Computed values

According to vdW-DF3-opt2, rhodium triarsenide in Im-3, No. 204 has a bulk modulus of 121 GPa. As measured, it has a bulk modulus of 130 GPa (skutterudite).
According to BLYP, SmScO3 in Pnma has a bulk modulus of 153 GPa.
According to vdW-DF2, rutile TiO2 in P42/mnm has a bulk modulus of 195 GPa. Measurements on TiO2 (P42/mnm) find a bulk modulus of 216 GPa (rutile, isothermal).
According to r2SCAN+D3, mullite-type Bi<sub>2</sub>Ga<sub>4</sub>O<sub>9</sub> has a bulk modulus of 107 GPa. As measured, it has a bulk modulus of 102 GPa (synchrotron powder XRD in diamond anvil cell).
According to r2SCAN, Reuss's bound at 300 K, ceria (CeO<sub>2</sub>) in Fm-3m, No. 225 has a bulk modulus of 183 GPa. Experiment gives it a bulk modulus of 220 GPa (powder, high-pressure synchrotron X-ray diffraction).
At the AFQMC, under hydrostatic pressure level, wolframite-type magnesium tungstate in P2/c, No. 13 (at the r2SCAN geometry) (remark: in a supercell of 12 atoms, carried to the infinite crystal by the RPA) shows a bulk modulus of 142 GPa. In experiments on it, the bulk modulus is 144 GPa (single crystal, high-pressure single-crystal diffraction of Macavei and Schulz).
At the AM05 level, zinc-blende CdSe in F-43m shows a bulk modulus of 49 GPa. When CdSe (P63mc) is measured, the bulk modulus is 53 GPa.
At the LDA level, K in Im-3m shows a bulk modulus of 5 GPa. When it is measured, the bulk modulus is 3.1 GPa (isothermal, static compression).
According to PBE0, MnAl2O4 spinel in Fd-3m has a bulk modulus of 201 GPa. When it is measured, the bulk modulus is 200 GPa (single crystal, Brillouin scattering).
At the RPBE level, Na<sub>3</sub>Li(SO<sub>4</sub>)<sub>2</sub>·6H<sub>2</sub>O in R3c, No. 161 shows a bulk modulus of 22 GPa.
According to optB88-vdW, barium magnesium fluoride in Cmc2<sub>1</sub>, No. 36 has a bulk modulus of 60 GPa. In experiments on it, the bulk modulus is 60.65 GPa (orthorhombic, 293 K, adiabatic, Hill average of measured single-crystal constants, ultrasonic pulse).
At the BEEF-vdW level, rutile nickel fluoride in P4<sub>2</sub>/mnm, No. 136 shows a bulk modulus of 99 GPa. When it is measured, the bulk modulus is 119.75 GPa (298 K, isothermal).
At the optB88-vdW level, Cr3C2 in Pnma shows a bulk modulus of 320 GPa. Experiment gives it a bulk modulus of 292 GPa (powder, synchrotron XRD in a diamond anvil cell to 44.5 GPa).
At the r2SCAN+rVV10 level, YB6 in Pm-3m shows a bulk modulus of 181 GPa. In experiments on YB6 (Pm-3m), the bulk modulus is 165.9 GPa (cubic CaB6-type, 300 K, synchrotron X-ray diffraction in diamond anvil cell).
At the vdW-DF-cx level, hexagonal CrH in P63/mmc shows a bulk modulus of 265 GPa. In the lab, CrH (P63/mmc) shows a bulk modulus of 248 GPa (298 K, DAC XRD compression).
According to HSE06+D3, rock-salt lead sulfide has a bulk modulus of 64 GPa. As measured, PbS (Fm-3m) has a bulk modulus of 62 GPa (cubic, polycrystal, 293 K).